First-principles data

Q: What does r2SCAN give for monoclinic terbium cobalt germanide (Tb$_3$Co$_2$Ge$_4$) (C2/m) (remark: 4f moments left out)?
A: The largest site-resolved magnetic moment is 1.22 Bohr magnetons, the saturation magnetization is 0.00 T, the magnitude of the spin polarisation of the Fermi-level density of states is 0.00 % and the ferromagnetic stabilization energy relative to the lowest competing magnetic order is -24 meV per magnetic atom.

Q: What does r2SCAN give for tetragonal intermetallic Fe$_3$Ni$_{12}$Zn (P4/mmm)?
A: The largest site-resolved magnetic moment is 3.17 Bohr magnetons, the saturation magnetization is 1.14 T, the magnitude of the spin polarisation of the Fermi-level density of states is 40 % and the ferromagnetic stabilization energy relative to the lowest competing magnetic order is 11 meV per magnetic atom.

Q: What does r2SCAN give for rhombohedral intermetallic Pt$_3$Au$_2$ (R$\bar{3}$m) (remark: the magnetic order is undecided)?
A: The largest site-resolved magnetic moment is 0.42 Bohr magnetons, the saturation magnetization is 0.13 T, the magnitude of the spin polarisation of the Fermi-level density of states is 8 % and the ferromagnetic stabilization energy relative to the lowest competing magnetic order is 0.0 meV per magnetic atom.

Task: estimate the r2SCAN result for orthorhombic AuLa4Te3 (Cmmm, No. 65) (remark: the magnetic order is undecided).
Answer: largest site-resolved magnetic moment 0.06 Bohr magnetons, saturation magnetization 0.03 T, magnitude of the spin polarisation of the Fermi-level density of states 25 % and ferromagnetic stabilization energy relative to the lowest competing magnetic order 1 meV per magnetic atom

Q: What does r²SCAN+U give for monoclinic calcium nickel tungsten oxide (Ca$_2$NiWO$_6$) (P2$_1$/c)?
A: The largest site-resolved magnetic moment is 1.71 Bohr magnetons, the saturation magnetization is 0.00 T and the ferromagnetic stabilization energy relative to the lowest competing magnetic order is -10 meV per magnetic atom.
Experiment gives Ca2NiWO6 (P21/c) an ordered moment of 1.94 μB (for Ni, at 10 K, by neutron diffraction, on a powder).

Task: estimate the r2SCAN result for eta-Fe$_3$Nb$_3$N.
Answer: largest site-resolved magnetic moment 2.74 Bohr magnetons, saturation magnetization 0.87 T, magnitude of the spin polarisation of the Fermi-level density of states 89 % and ferromagnetic stabilization energy relative to the lowest competing magnetic order 87 meV per magnetic atom

Task: estimate the r2SCAN result for rhombohedral intermetallic ThHf$_2$Fe$_9$ (R$\bar{3}$m).
Answer: largest site-resolved magnetic moment 2.62 Bohr magnetons, saturation magnetization 1.21 T, magnitude of the spin polarisation of the Fermi-level density of states 27 % and ferromagnetic stabilization energy relative to the lowest competing magnetic order 97 meV per magnetic atom

Task: estimate the r2SCAN result for tetragonal intermetallic Ti$_8$Al (I4/mmm) (remark: the magnetic order is undecided).
Answer: largest site-resolved magnetic moment 0.40 Bohr magnetons, saturation magnetization 0.00 T, magnitude of the spin polarisation of the Fermi-level density of states 0.00 % and ferromagnetic stabilization energy relative to the lowest competing magnetic order -1 meV per magnetic atom

Q: What does r2SCAN give for La3Re2O10 (C2/m)?
A: The largest site-resolved magnetic moment is 0.16 Bohr magnetons, the saturation magnetization is 0.00 T and the ferromagnetic stabilization energy relative to the lowest competing magnetic order is -4 meV per magnetic atom.

Task: estimate the r2SCAN result for tetragonal uranium nickel silicide (UNi$_2$Si$_2$) (I4/mmm).
Answer: largest site-resolved magnetic moment 2.13 Bohr magnetons, saturation magnetization 0.00 T, magnitude of the spin polarisation of the Fermi-level density of states 0.00 % and ferromagnetic stabilization energy relative to the lowest competing magnetic order -102 meV per magnetic atom

Q: What does r2SCAN give for monoclinic sodium calcium osmium oxide (NaCa$_2$OsO$_6$) (P2$_1$)?
A: The largest site-resolved magnetic moment is 0.44 Bohr magnetons, the saturation magnetization is 0.09 T, the magnitude of the spin polarisation of the Fermi-level density of states is 100 % and the ferromagnetic stabilization energy relative to the lowest competing magnetic order is 17 meV per magnetic atom.

Task: estimate the r2SCAN result for FeBe3 (Pm-3m).
Answer: largest site-resolved magnetic moment 1.85 Bohr magnetons, saturation magnetization 0.59 T, magnitude of the spin polarisation of the Fermi-level density of states 57 % and ferromagnetic stabilization energy relative to the lowest competing magnetic order 184 meV per magnetic atom

Task: estimate the r2SCAN result for tetragonal manganese platinum nitride (Mn$_7$PtN$_2$) (P4/mmm) (remark: the magnetic order is undecided).
Answer: largest site-resolved magnetic moment 4.24 Bohr magnetons, saturation magnetization 0.00 T, magnitude of the spin polarisation of the Fermi-level density of states 0.00 % and ferromagnetic stabilization energy relative to the lowest competing magnetic order -143 meV per magnetic atom

Q: What does r2SCAN give for orthorhombic tantalum iron silicide (TaFeSi) (Pnma)?
A: The largest site-resolved magnetic moment is 2.17 Bohr magnetons, the saturation magnetization is 0.00 T, the magnitude of the spin polarisation of the Fermi-level density of states is 0.00 % and the ferromagnetic stabilization energy relative to the lowest competing magnetic order is -80 meV per magnetic atom.

Q: What does r2SCAN give for monoclinic CrBaTeO$_6$ (C2)?
A: The largest site-resolved magnetic moment is 1.64 Bohr magnetons, the saturation magnetization is 0.00 T and the ferromagnetic stabilization energy relative to the lowest competing magnetic order is -4 meV per magnetic atom.

Q: What does r2SCAN give for monoclinic Ta$_6$CoC$_3$S$_6$ (C2/m)?
A: The largest site-resolved magnetic moment is 1.79 Bohr magnetons, the saturation magnetization is 0.00 T, the magnitude of the spin polarisation of the Fermi-level density of states is 0.00 % and the ferromagnetic stabilization energy relative to the lowest competing magnetic order is -6 meV per magnetic atom.

Task: estimate the r2SCAN result for trigonal titanium niobium oxide (TiNb$_2$O$_6$) (P321).
Answer: largest site-resolved magnetic moment 0.57 Bohr magnetons, saturation magnetization 0.23 T, magnitude of the spin polarisation of the Fermi-level density of states 98 % and ferromagnetic stabilization energy relative to the lowest competing magnetic order 38 meV per magnetic atom

Task: estimate the r2SCAN result for La3CSb (P63/mmc).
Answer: largest site-resolved magnetic moment 0.09 Bohr magnetons, saturation magnetization 0.09 T and magnitude of the spin polarisation of the Fermi-level density of states 2 %

Task: estimate the r2SCAN result for tetragonal intermetallic TiIn (P4/mmm).
Answer: largest site-resolved magnetic moment 1.08 Bohr magnetons, saturation magnetization 0.00 T, magnitude of the spin polarisation of the Fermi-level density of states 0.00 % and ferromagnetic stabilization energy relative to the lowest competing magnetic order -21 meV per magnetic atom

Q: What does r2SCAN give for monoclinic zinc nickel tantalum oxide (Zn$_2$NiTa$_2$O$_8$) (C2/c) (remark: the magnetic order is undecided)?
A: The largest site-resolved magnetic moment is 1.66 Bohr magnetons, the saturation magnetization is 0.16 T and the ferromagnetic stabilization energy relative to the lowest competing magnetic order is 0.0 meV per magnetic atom.

Q: What does r²SCANh give for YMoO3 (Pnma)?
A: The largest site-resolved magnetic moment is 1.56 Bohr magnetons, the saturation magnetization is 0.00 T and the ferromagnetic stabilization energy relative to the lowest competing magnetic order is -125 meV per magnetic atom.

Task: estimate the r2SCAN result for monoclinic calcium ruthenium oxide (Ca$_2$Ru$_3$O$_8$) (C2/m).
Answer: largest site-resolved magnetic moment 1.18 Bohr magnetons, saturation magnetization 0.00 T and ferromagnetic stabilization energy relative to the lowest competing magnetic order -54 meV per magnetic atom

Q: What does r²SCAN+U give for ZnCo3Fe8O16 (P-4m2)?
A: The largest site-resolved magnetic moment is 4.01 Bohr magnetons, the saturation magnetization is 1.20 T and the ferromagnetic stabilization energy relative to the lowest competing magnetic order is -77 meV per magnetic atom.

Q: What does r²SCANh give for CuMnVO4 (Cmcm)?
A: The largest site-resolved magnetic moment is 4.20 Bohr magnetons, the saturation magnetization is 0.00 T and the ferromagnetic stabilization energy relative to the lowest competing magnetic order is -10 meV per magnetic atom.

Task: estimate the r2SCAN result for orthorhombic Fe$_2$BaOS$_2$ (Pmmn).
Answer: largest site-resolved magnetic moment 2.94 Bohr magnetons, saturation magnetization 0.00 T and ferromagnetic stabilization energy relative to the lowest competing magnetic order -96 meV per magnetic atom
In the lab, Fe2BaOS2 (Pmmn) shows an ordered moment of 3.17 μB (for Fe, 1.8 K, neutron powder diffraction).

Task: estimate the r2SCAN result for rhombohedral intermetallic Hf$_3$Co$_4$Zn (R$\bar{3}$m).
Answer: largest site-resolved magnetic moment 1.14 Bohr magnetons, saturation magnetization 0.21 T, magnitude of the spin polarisation of the Fermi-level density of states 63 % and ferromagnetic stabilization energy relative to the lowest competing magnetic order 18 meV per magnetic atom

Q: What does r2SCAN give for orthorhombic intermetallic Dy$_3$Ga$_4$ (Immm) (remark: 4f moments left out; the magnetic order is undecided)?
A: The largest site-resolved magnetic moment is 0.11 Bohr magnetons, the saturation magnetization is 0.05 T and the magnitude of the spin polarisation of the Fermi-level density of states is 28 %.

Task: estimate the r2SCAN result for tetragonal MnSrAsF (P4/nmm).
Answer: largest site-resolved magnetic moment 3.93 Bohr magnetons, saturation magnetization 0.00 T and ferromagnetic stabilization energy relative to the lowest competing magnetic order -479 meV per magnetic atom

Task: estimate the r2SCAN result for NiAs-type iron monoantimonide.
Answer: largest site-resolved magnetic moment 2.51 Bohr magnetons, saturation magnetization 0.00 T, magnitude of the spin polarisation of the Fermi-level density of states 0.00 % and ferromagnetic stabilization energy relative to the lowest competing magnetic order -65 meV per magnetic atom

Task: estimate the r2SCAN result for Gd3YO6 (R-3).
Answer: largest site-resolved magnetic moment 6.85 Bohr magnetons, saturation magnetization 0.00 T and ferromagnetic stabilization energy relative to the lowest competing magnetic order -4 meV per magnetic atom

Q: What does r2SCAN give for LaPd2O4 (I41/a) (remark: the magnetic order is undecided)?
A: The largest site-resolved magnetic moment is 0.12 Bohr magnetons, the saturation magnetization is 0.06 T, the magnitude of the spin polarisation of the Fermi-level density of states is 28 % and the ferromagnetic stabilization energy relative to the lowest competing magnetic order is 3 meV per magnetic atom.

Q: What does r2SCAN give for CuCr2Se4 (Fd-3m)?
A: The largest site-resolved magnetic moment is 2.86 Bohr magnetons, the saturation magnetization is 0.44 T, the magnitude of the spin polarisation of the Fermi-level density of states is 52 % and the ferromagnetic stabilization energy relative to the lowest competing magnetic order is 38 meV per magnetic atom.
Experiment gives CuCr2Se4 (Fd-3m) an ordered moment of 2.8079 μB (spinel, for Cr, 4.2 K, B site) and a saturation moment per atom of 0.7157 μB (single crystal, magnetization).